Simulation summary

| Compound | Symmetry | Case | measured | Theory | Volume per atom [Å3/atom] |
|---|---|---|---|---|---|
| Sn₃CGe₂ | Cm | - | - | vdW-DF-cx | 24.9 |
| TiSnTe₄ | P3m1 | - | - | rev-vdW-DF2 | 31.0 |
| rocksalt NaCl | Fm3̄m | under uniaxial strain of +3% in the [111] direction | unstrained NaCl (Fm-3m): volume = 22.43 Å³/atom (298 K, diffraction) | PBE+D3 | 23.0 |
| LuNbO4 | P-4m2 | - | - | r2SCAN | 11.2 |
| Ce₃ZrO₈ | C2/c | - | - | PBEsol | 12.6 |
| Cd₃ZnTe₂Se₂ | Amm2 | under uniaxial strain of -2.4% in the [001] direction | - | PBEsol | 29.4 |
| O3-NaScO₂ | - | - | volume = 11.77 Å³/atom (diffraction) | PBE+U | 12.0 |
| HfZr₂TaO₈ | P4̄m2 | - | - | PBEsol | 10.8 |
| CeAg₂Ge₂ | I4/mmm | - | volume = 20.30 Å³/atom (diffraction) | PBEsol | 19.6 |
| Y₂TaNbO₈ | C2 | - | - | SevenNet-l3i5 (machine-learned potential) | 12.7 |
| Cr₂AlC MAX phase | - | - | - | r2SCAN | 10.9 |
| orthorhombic NaTaO₃ | Pnma | at 8 GPa | NaTaO3 (Pnma) at ambient pressure: volume = 12.54 Å³/atom (diffraction) | PET-OMAD-S+D3(BJ) (machine-learned potential) | 10.9 |
| AlBNAs | R3m | at 2 GPa | - | PBEsol | 12.3 |
| cubic perovskite KBiO₃ | - | - | - | BLYP | 17.2 |
| Ba₂CrMnO₆ | P3̄m1 | (0001) in-plane biaxial strain of -1% | - | PET-OMat-S (machine-learned potential) | 14.2 |
| InGaAs₂ | P3m1 | (112̄0) in-plane biaxial strain of +3% | - | GFN1-xTB (tight binding) | 26.1 |
| Ru4Rh2CoCuAl8 | Cmmm | - | - | vdW-DF-C09 | 13.2 |
| W₂Ta | I4/mmm | - | - | PBE | 16.6 |
| HfNb₃Si₄ | Pm | - | - | PET-OMAD-S (machine-learned potential) | 15.5 |
| MgNiZn | Imma | at 6 GPa | - | PET-OMat-S (machine-learned potential) | 13.8 |
| CsPbIF2 | P4/mmm | - | - | SevenNet-l3i5 (machine-learned potential) | 33.0 |
| Ga₃Al₃N₂P₄ | Cm | (010) in-plane biaxial strain of -1.6% | - | LDA | 16.2 |
| Fe5Co3 | Cmmm | -1.5% biaxial strain in the (001) plane | - | SevenNet-0 (machine-learned potential) | 10.9 |
| Ta₃Nb₂C₅ | C2/m | - | - | r2SCAN | 11.2 |
| InGaAl₂SbAs₃ | Pm | at 2 GPa | - | PBEsol | 24.9 |
| Mg₃ZnO₄ | Pm3̄m | - | - | AM05 | 9.6 |
| GeSb2Se2Te2 | Imm2 | at 1 GPa | - | PBEsol | 27.9 |
| Mn₂PAs | P6̄m2 | - | - | LDA | 13.3 |
| TaWS₂Se₂ | P3m1 | (0001) in-plane biaxial strain of +1.5% | - | rVV10 | 21.2 |
| Ga₈As₅Sb₃ | Cm | - | - | vdW-DF-cx | 25.7 |
| Ni₃AlC | Pm3̄m | - | - | PBEsol | 10.4 |
| Ge5Si6C5 | Cm | at 12 GPa | - | LDA | 12.6 |